Calculated properties

monoclinic SnGeO4 (001) surface in P21/c, film 5.0 angstroms in thickness | PBE | ionisation energy 7.4 eV
hexagonal NaSnN (sodium tin nitride) in P63mc, (11-20) surface, film 8.3 angstroms in thickness | vdW-DF-C09 | ionisation energy 3.2 eV
Al2TeSe, sheet | PBE (remark: doubtful) | ionisation energy 5.1 eV
trigonal MgZnO2 (magnesium zinc oxide) in P3m1, (11-20) surface, film 8.2 angstroms in thickness | PBE+D3(BJ) | ionisation energy 5.7 eV
rutile TiO2 (100) surface in P42/mnm, film 11.5 angstroms in thickness | PBE | ionisation energy 7.7 eV [lab value: TiO2 (P42/mnm): ionisation energy = 8.2 eV ((110) face)]
gamma-GaSe in R3m, sheet, 1 layer | rev-vdW-DF2 | ionisation energy 6.0 eV [lab value: GaSe (P-6m2): ionisation energy = 5.4 eV (ultraviolet photoemission in ultrahigh vacuum)]
cubic ZnTe (zinc telluride) in F-43m, (110) surface, film 15.3 angstroms in thickness | HSE06@PBE | ionisation energy 5.7 eV [lab value: ionisation energy = 5.75 eV ((110) face)]
tetragonal Cd2MgSe3 (cadmium magnesium selenide) in I-4m2, (100) surface, film 8.6 angstroms in thickness | HSE06@PBE | ionisation energy 6.5 eV